DFT results

PET-MAD-S 1.6 (machine-learned potential) predicts that B3N2As (I-4m2) (under biaxial strain of -0.8% in the (001) plane) has a volume of 8.0 Å³ per atom.
PET-MAD-S 1.6 (machine-learned potential) gives Al2GaN3 (I4/mmm) a volume of 8.6 Å³ per atom.
SCAN predicts that alpha-BeO has a volume of 6.8 Å³ per atom. Measurements on it find a volume of 6.90 Å³/atom (diffraction).
DFT-PBEsol predicts that rhombohedral KNbO3 (R3m) (-2.25% biaxial strain in the (0001) plane) has a volume of 12.5 Å³ per atom. In experiments on unstrained KNbO3 (P4mm), the volume is 12.98 Å³/atom (diffraction).
MACE-MPA-0 (machine-learned potential) gives AlB3N4 (P-4m2) (-0.75% biaxial strain in the (100) plane) a volume of 6.9 Å³ per atom.
DFT-PBEsol predicts that Pt (Fm-3m) has a volume of 15.0 Å³ per atom. In experiments on it, the volume is 15.08 Å³/atom (diffraction).
vdW-DF-C09 predicts that NaN3 (C2/m) has a volume of 13.8 Å³ per atom.
DFT-PBEsol predicts that Ti2CuAl (P4/mmm) has a volume of 14.6 Å³ per atom.
DFT-PBE gives ordered Ga0.5Al0.5Sb (P-4m2) a volume of 30.2 Å³ per atom.
DFT-PBEsol gives delafossite LaCuO2 (R-3m) (at 8 GPa) a volume of 16.6 Å³ per atom. In the lab, LaCuO2 (R-3m) at ambient pressure shows a volume of 18.10 Å³/atom (diffraction).
optB88-vdW gives ordered Ta0.5Nb0.5C (P4/mmm) a volume of 11.3 Å³ per atom.
DFT-r2SCAN gives TiWC (I-4m2) a volume of 12.9 Å³ per atom.
RPBE gives AuIn2 (Fm-3m) (under biaxial strain of +3% in the (111) plane) a volume of 27.4 Å³ per atom. In the lab, unstrained AuIn2 (Fm-3m) shows a volume of 22.91 Å³/atom (diffraction).
PET-OMat-S (machine-learned potential) gives AgAl3 (P-6m2) a volume of 16.8 Å³ per atom.
DFT-r2SCAN gives HfTiSi2 (P4/mmm) a volume of 17.9 Å³ per atom.
PET-OMAD-S (machine-learned potential) gives hcp Mg (under biaxial strain of +1.5% in the (0001) plane) a volume of 22.9 Å³ per atom. In experiments on unstrained Mg (P63/mmc), the volume is 23.79 Å³/atom (diffraction).